Computed values

r2SCAN gives the (0001) rh-In2O3 surface (9.7-Å-thick slab) an ionization potential of 6.55 eV. Experimentally, In2O3 (Ia-3) has an ionisation energy of 8.15 eV.
BLYP predicts that the (11-20) Cd2HgS2Se surface in P3m1 (8.5-Å-thick slab) has an ionization potential of 5.40 eV.
PW91 gives the (100) surface of Ga2Al3P3As2 in Imm2 (4.0 Å film) an ionization potential of 5.76 eV.
PBE predicts that the (10-10) wurtzite ZnO surface in P63mc (8.4-Å-thick slab) has an ionization potential of 5.91 eV. In the lab, it shows an ionisation energy of 8 eV ((10-10) face).